DFT results

Within PET-OMAD-S (machine-learned potential), intermetallic Ca2AgSn in Amm2 is found to have a Voigt–Reuss–Hill shear modulus of 19.76 GPa and a Young's modulus (Voigt–Reuss–Hill average) of 50.29 GPa. indium lead sulfide (InPbS) in R-3m (at 2 GPa) was studied in LDA, where its electronic density of states near the Fermi level (within about 0.2 eV) equals 0.499 states/eV per atom. When Cs3Bi2 (C2/c) is measured, a = 10.078, b = 10.321, c = 10.145 Å (on the paper's own axes). intermetallic Cs3Bi2 in C2/c (-1% uniaxial strain along [100]) was studied in PBEsol, where its lattice parameter along the a axis equals 9.812 Å, its unit-cell parameter b equals 10.40 Å, its lattice constant c equals 10.01 Å, its crystal density equals 5.489 g/cc, its mean nearest-neighbour distance equals 3.497 Å and its shortest Bi nearest-neighbour distance equals 2.939 Å. Within PBE, FeCoNi2B4 in Pm (-1.2% uniaxial strain along [100]) is found to have a maximum distance from B to its first-shell neighbors of 1.814 Å and a mean transverse strain ε_trans of 0.397 %. In2Ga2SeTe3 in Fmm2 was studied in PET-OMAD-S+D3(BJ) (machine-learned potential) (remark: without LO-TO splitting), where its highest Γ-point phonon frequency equals 239 1/cm. Within LDA, BeGeS3 in R3m (-2.4% biaxial strain in the (0001) plane, other dimensions held) is found to have an E_strain of 17.29 meV/atom and a mean biaxial stress (tension positive) of -6.621 GPa. 3R-MoSSe in R3m (+2% uniaxial strain along [11-20]) was studied in PBE+D3(BJ), where its cell volume per atom equals 18.5 Å³ per atom. Si5C3 in Cm (+1.5% shear strain between [001] and [010]) was studied in PBEsol, where its electronic density of states near the Fermi level (within about 0.2 eV) equals 0.109 states/eV per atom, its E_strain equals 0.990 meV/atom and its shearing stress equals 1.714 GPa. Within SevenNet-0 (machine-learned potential), intermetallic BaGd in Pm-3m (+1% biaxial strain in the (001) plane) is found to have an E_strain of -1.214 meV/atom and a mean biaxial stress (tension positive) of -0.355 GPa. Within MACE-MPA-0 (machine-learned potential), magnesium lithium phosphide (MgLi2P) in Pnma is found to have a ΘD (elastic) of 495.4 K. aluminum indium oxide (AlInO3) in R3c was studied in PBEsol, where its lowest Γ-point phonon frequency excluding acoustic modes (imaginary reported as negative) equals 144.8 1/cm, its one-third of the trace of the high-frequency dielectric tensor equals 4.213, its directionally averaged long-wavelength refractive index equals 2.053 and its birefringence n∥ − n⊥ relative to the optic axis equals -0.064. Within PBEsol, lithium tantalum niobium oxide (Li2TaNbO6) in P4/m is found to have a lattice parameter along the a axis of 5.363 Å, a lattice constant c of 3.915 Å, a crystal density of 5.659 g/cc and a mean nearest-neighbour distance of 2.047 Å. Ga4Al2P3Sb3 in P-4m2 (+2.4% uniaxial strain along [110]) was studied in GLLB-SC, where its hole effective mass mh* harmonically averaged over directions equals 0.135 m₀. Cd2SSe in P3m1 (P3m1 order with 17% unlike pairs) was studied in PW91 (remark: doubtful: it includes the strain energy of another functional's geometry), where its ΔHf equals -0.62 eV atom⁻¹. Experimentally, unstrained ZnS (phase not stated) has a hole mass of 0.59 m_e. Within PBE, 10H-zinc sulfide (+1.6% biaxial strain in the (0001) plane, other dimensions held) is found to have a hole effective mass mh* harmonically averaged over directions of 0.367 m₀, an E_strain of 4.757 meV/atom and a mean biaxial stress (tension positive) of 2.515 GPa. Experiment gives unstrained SnSe2 (1T layered hexagonal (trigonal), P-3m1) a band gap of 1.0 eV (optical absorption). Within GW (G0W0 from PBE), 1T-SnSe2 in P-3m1 (+2% uniaxial strain along [1-100]) is found to have a computed band gap of 0.63 eV.